compound, symmetry, system, theory, remark, calculated band gap [eV], observed
Ta2PtAg3, R-3m, -, hybrid DFT (HSE06), -, 0.00, -
orthorhombic ordered PbGe0.25Sn0.75, Cmm2, uniaxial strain ε = +1.2% along [001], DFT (LDA), -, 0.00, -
KGaGeS4, I-4, on the lattice of KGaSnS4, DFT-PBEsol, -, 2.56, -
delafossite AgAlO2, R-3m, "(0001) in-plane biaxial strain of +1%, no out-of-plane cell relaxation", DD-RSH-CAM, -, 3.40, "unstrained AgAlO2 (R-3m): optical gap = 3.6 eV (powder, diffuse reflectance)"
rhombohedral ordered Mg0.4Zn0.6Se0.8Te0.2, R3m, -, hybrid DFT (HSE06), -, 1.55, -
orthorhombic In3B2As5, Imm2, -, HSEsol, -, 0.64, -
rhombohedral BaSnF6, R-3m, -, hybrid DFT (HSE06), -, 7.55, -
Ta3AlC2, P63/mmc, +0.5% uniaxial strain along [1-100], DFT-PBEsol, -, 0.00, -
FeNiZn2, P4/mmm, -, r2SCAN+rVV10, -, 0.00, -
monoclinic HfZrPtTe5S, Cm, -, BLYP, doubtful: the gap is so narrow that the bands may be crossed or inverted, 0.12, -
tetragonal MnFe2Ni, I4/mmm, biaxially strained by +1% in the (001) plane, HSE12s, -, 0.00, -
vacancy-ordered double perovskite Cs2TeBr6, Fm-3m, -, DFT-PBEsol, -, 1.92, optical gap = 2.2 eV (optical)
Hf3Mg2, R-3m, -, hybrid DFT (HSE06), -, 0.00, -
TiMo5Si4, P4/mmm, -, hybrid DFT (HSE06), -, 0.00, -
tetragonal WAg2Cu, P4/mmm, -, hybrid DFT (HSE06), -, 0.00, -
trigonal Al6N2PAs3, P3m1, -, DFT (r2SCAN), -, 0.00, -
hexagonal Cu3Al5, P-6m2, -, WC, -, 0.00, -
ScCd3AlO6, R3m, -, DD-r2SCANH, -, 2.80, -
tetragonal IrNi2ZnB, P4/mmm, -, HSEsol, -, 0.00, -
rhombohedral BaTiO3, -, -, DFT-PBEsol, -, 2.23, "BaTiO3 (tetragonal, P4mm): band gap = 3.2 eV"
LiRuBr4, I-4, -, r2SCAN0, "doubtful: a missing or small moment may come from starting with too little spin, or none", 2.68, -
orthorhombic LaScS3, Cmcm, at the lattice parameters of LaYS3, DD-RSH-CAM, -, 1.82, -
TiGeO4, I41/a, -, hybrid DFT (HSE06), -, 4.31, -
wurtzite SiC, -, biaxially strained by +1.6% in the (11-20) plane, r2SCAN0, -, 4.01, "unstrained SiC (2H, P63mc): band gap = 3.33 eV (indirect, exciton gap)"